At the SevenNet-l3i5 (machine-learned potential) level, SnCd$_{2}$GeAs$_{4}$ (space group I$\bar{4}$2m) shows a lowest Γ-point phonon frequency excluding acoustic modes (imaginary reported as negative) of 46.53 cm-1. According to HSE06 hybrid DFT, AlY$_{3}$O$_{6}$ (space group R3) (under 9 GPa pressure) has a computed electronic band gap of 6.22 eV. At the SOGGA11 level, MoWY$_{2}$Si$_{2}$C (space group Cm) (ε_[001] = -2%, uniaxial) shows a near-Fermi-level density of states (DOS, window half-width ≈ 0.2 eV) of 0.287 states/eV per atom, a strain energy of 3.817 meV atom⁻¹ and a uniaxial stress σ (positive in tension) of -3.239 GPa. At the PET-OMat-S (machine-learned potential) level, PdCo$_{2}$CrN (space group P4/mmm) (ε_[001] = +2.4%, uniaxial) shows a strain energy of 4.350 meV atom⁻¹ and a uniaxial stress σ (positive in tension) of 4.978 GPa. According to OFR2, NiRb$_{2}$F$_{5}$ (space group P4/mmm) (ferromagnetic configuration) has a total magnetic moment per atom of 0.12 Bohr magnetons per atom. At the rev-vdW-DF2 level, titanium(III) oxychloride (space group Pmmn) (ε_[010] = -0.75%, uniaxial) shows a strain energy of 0.971 meV atom⁻¹ and a uniaxial stress σ (positive in tension) of -2.036 GPa. According to HSE06 hybrid DFT, zinc diphosphide (space group Pna2$_{1}$) has a lattice parameter along the a axis of 9.293 angstrom, a b lattice parameter of 5.129 angstrom, a unit-cell edge length c of 5.017 angstrom, a D$_{calc}$ of 3.537 g cm⁻³, an average nearest-neighbor distance of 2.234 angstrom and a shortest center-to-vertex distance in the P coordination polyhedron of 2.166 angstrom. When ZnP2 (β, monoclinic, P21/c) is measured, the density is 3.55 g/cm³. At the r2SCAN meta-GGA level, Al$_{3}$SbAs$_{2}$ (space group P$\bar{3}$m1) (P$\bar{3}$m1-type order, 17% pairs of dissimilar atoms) shows a ΔH$_{f}$ of -0.16 eV/atom. According to HSE06 hybrid DFT, RhThAs (space group F$\bar{4}$3m) has a computed direct band gap of 1.417 eV and a hole eff. mass (directional harmonic avg.) of 0.227 m_e. At the PET-OMat-S+D3(BJ) (machine-learned potential) level, Cd$_{3}$PbS$_{4}$ (space group Pm) shows a ΔH$_{f}$ of -0.59 eV/atom. At the DFT-LDA level, L12 Fe3Ga (space group Pm-3m) (+1.5% uniaxial strain along [111]) shows an average volume per atom of 11.3 Å³ per atom. When unstrained Fe3Ga (Pm-3m) is measured, the volume is 12.45 Å³/atom (diffraction). According to r2SCAN meta-GGA, ZnCu$_{2}$Sc (space group Pm$\bar{3}$m) has a ΔH$_{f}$ of -0.20 eV/atom.